NbW2TiSi4 in Pmm2, no. 25 by PET-OMat-S (machine-learned potential) => cell volume per atom 15.3 Å³ per atom
Mo3CrN4 in P-3m1, +1.6% uniaxial strain along [1-100] by MACE-MPA-0 (machine-learned potential) => cell volume per atom 9.7 Å³ per atom
ZrSiC2 in P63mc, no. 186 by PET-MAD-S 1.6 (machine-learned potential) => ΔEf -0.11 eV atom⁻¹
hexagonal CuSe by PBEsol => density of states N(E) averaged over approximately EF ± 0.4 eV 0.336 states/eV per atom
FeSc3Si3 in Pnma, no. 62 by PBE => highest spin magnetic moment among all atomic sites 0.000 μB
Ti2ScKO6 in Amm2, no. 38 by PBE => electron band mass 5.00 m0
A15 Nb3Ge in Pm-3n, no. 223, +2% biaxial strain parallel to (110), zero out-of-plane strain by r2SCAN => average nearest-neighbor distance ⟨dNN⟩ 2.656 Å, distance from niobium to the closest atom in its first coordination shell 2.553 Å, d_max from Nb to its first coordination shell 3.226 Å
tetragonal CuBa2Tl2O6 by PET-OMAD-S (machine-learned potential) => cell volume per atom 15.6 Å³ per atom; vs observed: CuBa2Tl2O6 (Cmce): volume 15.87 Å³/atom (diffraction)
GaInS3 in C2/m, no. 12 by PBEsol => lattice constant a 15.52 Å, lattice constant b 3.795 Å, c-axis lattice parameter 7.326 Å, D_calc 4.439 g/cm³, average nearest-neighbor distance ⟨dNN⟩ 2.424 Å, β (conventional cell) 103.2 °
wurtzite ZnSe in P63mc, -0.8% uniaxial strain along [0001] by Stillinger-Weber (force field) => cell volume per atom 22.7 Å³ per atom; vs observed: unstrained ZnSe (P63mc): volume 22.39 Å³/atom (diffraction)
BN, two-dimensional (2D) nanosheet by SCAN => electron band mass 0.93 m0
VS2, two-dimensional (2D) nanosheet by r2SCAN (remark: doubtful) => mean 2D Young's modulus 81.59 N/m, highest spin magnetic moment among all atomic sites 1.187 μB
VRb2O3F in Pnma, no. 62 by PBE+U => cell volume per atom 21.2 Å³ per atom
Mg6TeS2Se3 in C2, no. 5 by PBEsol (remark: doubtful) => directional harmonic mean hole mass ⟨1/mh*⟩⁻¹ 0.855 m0
TiSi2O6 in C2 by r²SCAN0 => theoretical energy gap 7.28 eV
SnCoAg2 in Fm-3m, no. 225 by PBEsol => net magnetization 0.39 Bohr magnetons per atom
antiperovskite GaMn3C in Pm-3m, no. 221, FM spin arrangement by r2SCAN => net magnetization 1.63 Bohr magnetons per atom; vs observed: GaMn3C (Pm-3m): saturation moment per atom 0.6622 μB (powder, in a saturating field, 4.2 K, high-field magnetisation)
ZrAlLaO5 in Amm2, no. 38, external pressure of 6 GPa by MACE-MPA-0 (machine-learned potential) => cell volume per atom 15.0 Å³ per atom
MnHg2As2O9 in I4cm, no. 108 by PBE+U => ΔEf -1.25 eV atom⁻¹
Ag5PS4Cl2 in Amm2, no. 38, +2% [001] uniaxial strain by PET-OMAD-S (machine-learned potential) => cell volume per atom 20.6 Å³ per atom; vs observed: unstrained Ag5PS4Cl2 (Amm2): volume 21.53 Å³/atom (diffraction)
Fe2Ti4O in C2/m, no. 12, (001) plane strained biaxially by +1% by PET-OMAD-S (machine-learned potential) => energy relative to the unstrained structure 2.080 meV atom⁻¹, average of the two in-plane principal stresses (tension taken as positive) 2.781 GPa
HfCoNiSi2 in I-4m2 by LDA (remark: doubtful: it includes the strain energy of another functional's geometry) => ΔEf -0.83 eV atom⁻¹
C14 Fe2Nb, +2% biaxial strain parallel to (0001), zero out-of-plane strain by PBE => density of states N(E) averaged over approximately EF ± 0.4 eV 1.389 states/eV per atom, spin polarisation in the vicinity of the Fermi level -5.24 %, highest spin magnetic moment among all atomic sites 1.545 μB, average of the two in-plane principal stresses (tension taken as positive) 7.407 GPa
AlGaSb2 in P-4m2, no. 115 by LDA => lattice constant a 4.310 Å, c-axis lattice parameter 6.095 Å, D_calc 4.990 g/cm³, average nearest-neighbor distance ⟨dNN⟩ 2.635 Å
Ga2SiO5 in Pnma by SevenNet-0 (machine-learned potential) => bulk modulus B 129 GPa
CoFe2Ru in P4/mmm, no. 123 by SCAN (remark: doubtful: it includes the strain energy of another functional's geometry) => ΔEf -0.07 eV atom⁻¹
LiSbO2 in C2/c, no. 15 by PBEsol => electron band mass 0.39 m0
8H-SiC in P63mc, -4.5% uniaxial strain along [0001] by HSE06+D4 => theoretical energy gap 2.29 eV; vs observed: unstrained SiC (8-layer polytype, P63mc): band gap 2.8 eV (optical)
Al2ZnNi in P21/m, no. 11, (010) plane strained biaxially by +1% by PBE => cell volume per atom 14.5 Å³ per atom
LaSbSc2O6 in R32, no. 155, external pressure of 16 GPa by r2SCAN => electron band mass 0.39 m0
Li2La in P6/mmm, no. 191 by rSCAN => density of states N(E) averaged over approximately EF ± 0.2 eV 0.974 states/eV per atom, average electron speed at the Fermi level 3.792 10⁵ m/s
NbSSe, two-dimensional (2D) nanosheet, in-plane uniaxial ε = -1.5%, ⊥ shortest lattice translation by PET-MAD-S 1.6 (machine-learned potential) => energy relative to the unstrained structure 1.201 meV atom⁻¹, in-plane uniaxial stress (+ tensile, − compressive) -0.805 N/m